Calculated properties

vdW-DF2 predicts that intermetallic ScHfZr3 (#8) has a computed electronic band gap of 0.00 eV. r2SCAN0 gives CsAuO2 (cesium gold oxide) (#12) a computed electronic band gap of 3.73 eV. MS-B86bl gives Cd2CuZnO4 (cadmium copper zinc oxide) (#111) a computed electronic band gap of 0.00 eV. DD-r2SCANH predicts that Zn5Se2S2Te (#44) has a computed electronic band gap of 2.54 eV. HSE gives LuBiV2O8 (lutetium bismuth vanadium oxide) (#82) a computed electronic band gap of 3.76 eV. HSE predicts that RbCsAg3AuP2 (Cm) has a computed electronic band gap of 1.48 eV. GGA-PBEsol gives beta-gallium nitride (+1% equibiaxial strain in (110)) a computed electronic band gap of 1.56 eV. In the lab, unstrained GaN (zincblende, F-43m) shows a band gap of 3.3 eV (0 K). HSE gives K2Cs2OAt2 (#139) a computed electronic band gap of 2.26 eV. r²SCAN gives K2TaNbO6 (potassium tantalum niobium oxide) (#8) a computed electronic band gap of 2.44 eV. In experiments on KTa0.5Nb0.5O3 (alloy), the band gap is 3.6 eV. RS-DDH gives Sr2SiO4 (strontium orthosilicate) (#139) (lattice fixed to that of Ca2SiO4) a computed electronic band gap of 6.49 eV. HSE predicts that ZrNbRe2 (P4/mmm) (+1.12% shear strain between [100] and [001]) has a computed electronic band gap of 0.00 eV. r2SCAN+SOC gives Al4AgZnAu4Sr2 (#12) a computed electronic band gap of 0.00 eV. revPBE0 predicts that BaS3 (barium trisulfide) (#113) (+0.5% equibiaxial strain in (001)) has a computed electronic band gap of 3.28 eV. Measurements on BaS3 (P-421m) find a band gap of 2.51 eV (nanostructure, diffuse reflectance). HSE predicts that SnPb3STe3 (#160) (-1% uniaxial deformation along [0001]) has a computed electronic band gap of 0.75 eV. mTASK predicts that CsKCaH4 (I4mm) has a computed electronic band gap of 6.99 eV. LC-ωPBE predicts that Zn2BeSe2Te (#156) has a computed electronic band gap of 7.01 eV.